In experiments on undoped Cs2PtCl6 (Fm-3m), the optical gap is 2.16 eV (powder).
Q: What does r2SCAN0 give for chlorine-site selenium in Cs2PtCl6 (space group Fm-3m) (substitution level 1/24) (remark: doubtful)?
A: The calculated widest gap near the Fermi level is 2.660 eV.

Q: What does GGA-PBEsol give for sodium-site lithium in NaGaS2 (space group I-42d) (substitution level 1/8)?
A: The lattice constant a is 6.274 Å, the lattice constant c is 9.181 Å, the mean distance from the doped site to its 4 nearest neighbours is 2.612 Å and the change in volume per atom is -1.040 %.

Q: What does GGA-PBE give for the (110) surface plane of Nb3W (space group Fm-3m) (9.2 Å slab)?
A: The calculated band gap is 0.00 eV.

Experimentally, bulk AuTl2 (CuAl2 type (C16), metastable, I4/mcm) has a band gap of 0 eV (a metal, no gap).
Task: estimate the optB88-vdW result for the (101) surface plane of AuTl2 (space group I4/mcm) (11.4 Å slab).
Answer: calculated band gap 0.00 eV

Task: estimate the r²SCAN result for the (111) surface plane of delta-TiH2 (space group Fm-3m) (7.7 Å slab).
Answer: work function 4.10 eV

Q: What does GGA-PBEsol give for a free-standing 2D crystal of GeS?
A: The ionization energy is 4.44 eV.

Task: estimate the GGA-PBE result for the (110) surface plane of MgHf2N3I (space group P4/mmm) (9.0 Å slab).
Answer: ionization energy 4.69 eV

Q: What does r²SCAN give for the (10-10) surface of Al2NP (space group R-3m) (4.6 Å film) (remark: doubtful: the k-mesh, or the interpolation on it, may be too coarse)?
A: The density of states within about 0.2 eV of the Fermi level is 0.294 states/eV per atom.

Task: estimate the PET-OMat-S (machine-learned potential) result for Si5C3 (space group P-43m).
Answer: volume 12.7 Å³/atom

In experiments on AlAs (F-43m), the electronic permittivity is 8.16 (zincblende) and the refractive index is 3.2 (sphalerite, at 540 nm).
Q: What does PBEsol+D3(BJ) give for zincblende AlAs?
A: The mean electronic relative permittivity is 9.775, the long-wavelength refractive index (mean over directions) is 3.127 and the birefringence (extraordinary less ordinary index) is 0.000.

Task: estimate the SevenNet-0 (machine-learned potential) result for the (010) surface plane of SnGe (space group Imm2) (19.7 Å film with H-terminated surfaces).
Answer: surface energy relative to the bulk and H2 molecules 0.175 J/m²

Q: What does r²SCAN give for tin-site bismuth in SnSiO4 (space group Cmmm) (substitution level 1/4) (remark: doubtful: it includes the strain energy of another functional's geometry)?
A: The substitution energy is 4.11 eV.

Task: estimate the PBEsol+U result for BaSrTi2O6 (space group Amm2).
Answer: volume 12.2 Å³/atom

Q: What does PBEsol+D3(BJ) give for indium-site cadmium (next to 1 As and 3 P) in In2PAs (space group R3m) (substitution level 1/14)?
A: The calculated gap between filled and empty levels is 0.000 eV.

When CdTe (F-43m) is measured, the formation enthalpy is -103 kJ/mol (298 K).
Q: What does LDA give for wurtzite CdTe (space group P6_3mc) (remark: doubtful: it includes the strain energy of another functional's geometry)?
A: The energy of formation is -0.35 eV/atom.

Task: estimate the HSE06@PBE result for barium-site strontium in BaPbZr2O6 (space group Pmm2) (substitution level 1/4).
Answer: calculated widest gap near the Fermi level 4.807 eV and calculated gap between filled and empty levels 4.807 eV

Task: estimate the HSE06@PBE result for nitrogen-site phosphorus (site 3 of 6) in AlB5N6 (space group Cm) (substitution level 1/24).
Answer: calculated widest gap near the Fermi level 5.353 eV and calculated gap between filled and empty levels 5.353 eV

Q: What does GGA-PBE give for the neutral aluminum self-interstitial in 2H-AlN (supercell of 36 atoms) (remark: doubtful: the moment doesn't fit the electron count, so bands are partly filled on this k-mesh)?
A: The net spin moment of the cell is 0.715 μB and the largest spin moment on one atom is 0.043 μB.

Q: What does r2SCAN+rVV10 give for the (11-20) surface plane of Zn2AsBr (space group R3m) (6.1 Å slab)?
A: The surface energy is 0.40 J/m2.

Task: estimate the HSE06@PBE result for HfZrO4 (space group I41/a).
Answer: calculated widest gap near the Fermi level 6.308 eV and calculated gap between filled and empty levels 6.308 eV

Task: estimate the rigid-ion Morse (force field) result for beta-Al2TiO5 (space group Cmcm) (remark: doubtful: it relaxed to a cell whose proportions differ from the given one's by over 8%).
Answer: bulk modulus 185 GPa

Q: What does r2SCAN+rVV10 give for BiSb5Se2Te7 (space group Cm)?
A: The calculated smallest direct gap is 0.310 eV.

Task: estimate the r²SCAN result for Cd2SSe (space group Cm).
Answer: volume 27.2 Å³/atom

Q: What does rev-vdW-DF2 give for a free-standing 2D crystal of GeSb2Se2Te2 (space group R3m) (2-layer)?
A: The mean distance to the nearest neighbour is 2.872 Å, the height between the outermost atoms is 24.12 Å and the mean spacing of the layers is 13.41 Å.